Simulation summary

Ra2SrCl6 (P-62m, hexagonal) was studied in r2SCAN+rVV10 (remark: without LO-TO splitting), where its highest optical phonon frequency at Γ equals 230 cm^-1.

MgGaAlSe4 (I-4, tetragonal) was studied in r2SCAN+rVV10 (remark: without LO-TO splitting), where its highest optical phonon frequency at Γ equals 368 cm^-1.

Within r²SCAN, BeB2Se4 (I-4) (remark: without LO-TO splitting) is found to have a highest optical phonon frequency at Γ of 640 cm^-1.

Within r²SCAN, Na3PO4 (P2_13, cubic) (remark: without LO-TO splitting) is found to have a highest optical phonon frequency at Γ of 1112 cm^-1.

Within r²SCAN, NaBF4 (I-42m, tetragonal) (remark: without LO-TO splitting) is found to have a highest optical phonon frequency at Γ of 1036 cm^-1.

NbSiO3(PO4) (P2_1, monoclinic) was studied in r²SCAN (remark: without LO-TO splitting), where its highest optical phonon frequency at Γ equals 1277 cm^-1.

Within r2SCAN+rVV10, BeP2O6 (C2) (remark: without LO-TO splitting) is found to have a highest optical phonon frequency at Γ of 1284 cm^-1.

Within r²SCAN, orthorhombic AgSCN (Pnnm) (remark: without LO-TO splitting) is found to have a highest optical phonon frequency at Γ of 2177 cm^-1. As measured, AgSCN (C2/c) has a highest zone-centre phonon of 2150 cm⁻¹ (powder, Raman).

Tl2CdSe2 (Ibam) was studied in r2SCAN+rVV10 (remark: without LO-TO splitting), where its highest optical phonon frequency at Γ equals 189 cm^-1.

Within r2SCAN+rVV10, hexagonal Hg2NBr (remark: without LO-TO splitting) is found to have a highest optical phonon frequency at Γ of 711 cm^-1.

LuHfO3F (P2_1, monoclinic) was studied in r²SCAN (remark: without LO-TO splitting), where its highest optical phonon frequency at Γ equals 712 cm^-1.

Within r2SCAN+rVV10, ScB3O6 (Ibam, orthorhombic) (remark: without LO-TO splitting) is found to have a highest optical phonon frequency at Γ of 1429 cm^-1.

PbI2 (Fd-3m) was studied in r2SCAN+rVV10 (remark: without LO-TO splitting), where its highest optical phonon frequency at Γ equals 115 cm^-1. In experiments on PbI2 (layered hexagonal, P-3m1), the highest zone-centre phonon is 94.1 cm⁻¹ (film, 300 K, Raman).

Within r2SCAN+rVV10, NaSnCl3 (R3c, rhombohedral) (remark: without LO-TO splitting) is found to have a highest optical phonon frequency at Γ of 253 cm^-1.

Within HSE, CaFe2O4-type SrY2O4 (remark: without LO-TO splitting) is found to have a highest optical phonon frequency at Γ of 622 cm^-1.

Within r2SCAN+rVV10, LiSbS2 (C2/c, monoclinic) (remark: without LO-TO splitting) is found to have a highest optical phonon frequency at Γ of 286 cm^-1.

Within r2SCAN+rVV10, TlCl3 (C2/m, monoclinic) (remark: without LO-TO splitting) is found to have a highest optical phonon frequency at Γ of 258 cm^-1.

NaLi3(BF4)4 (P2/m) was studied in r²SCAN (remark: without LO-TO splitting), where its highest optical phonon frequency at Γ equals 1170 cm^-1.

Within r2SCAN+rVV10, Ba4OCl6 (P6_3mc, hexagonal) (remark: without LO-TO splitting) is found to have a highest optical phonon frequency at Γ of 342 cm^-1.

Within r²SCAN, NaAsTe2 (R-3m, rhombohedral) (remark: without LO-TO splitting) is found to have a highest optical phonon frequency at Γ of 192 cm^-1.

Cd(SeCN)2 (P21/c) was studied in r²SCAN (remark: without LO-TO splitting), where its highest optical phonon frequency at Γ equals 2182 cm^-1.

LiBiS2 (Pnma, orthorhombic) was studied in r²SCAN (remark: without LO-TO splitting), where its highest optical phonon frequency at Γ equals 426 cm^-1.

KHClF (Ima2, orthorhombic) was studied in r²SCAN (remark: without LO-TO splitting), where its highest optical phonon frequency at Γ equals 2652 cm^-1.

HgCd(SeCN)4 (I-4) was studied in r²SCAN (remark: without LO-TO splitting), where its highest optical phonon frequency at Γ equals 2197 cm^-1.